| compound | symmetry | system | method | result | measured |
|---|---|---|---|---|---|
| Mo<sub>4</sub>Se<sub>5</sub>Te<sub>3</sub> | P3m1 | - | PET-MAD-S 1.6+D3(BJ) (machine-learned potential) | lowest zone-centre optic mode frequency (negative when imaginary) 12.62 1/cm | - |
| CN<sub>4</sub>Nb<sub>5</sub> | P-6m2 | at 12 GPa | DFT-PBEsol | lattice parameter a 2.915 angstrom; c-axis lattice parameter 14.12 angstrom; ρ<sub>calc</sub> 8.512 g/cc; average nearest-neighbor distance 2.185 angstrom; min. N–1NN distance 2.175 angstrom; d<sub>max</sub> from N to its first coordination shell 2.225 angstrom | - |
| CsCl-type HgLi | Pm-3m | - | DFT-PBE | D(E) averaged from about 0.2 eV below to about 0.2 eV above E<sub>F</sub> 0.313 states/eV per atom; average electron speed at the Fermi level 11.61 10⁵ m/s; arithmetic mean of the Voigt and Reuss shear moduli 16.89 GPa; isotropic Young's modulus in the Voigt–Reuss–Hill (VRH) scheme 43.09 GPa; single-crystal elastic constant C11 44.77 GPa; single-crystal elastic constant C12 25.66 GPa | - |
| NTi | - | - | DFT-PBE | volume 10 A^3/atom | volume 9.51 Å³/atom (diffraction) |